According to HSE06, alpha-PbO2-type SnO₂ has a computed E_gap of 3.13 eV. In the lab, SnO2 (Pbcn) shows a band gap of 3.74 eV (film, optical transmission).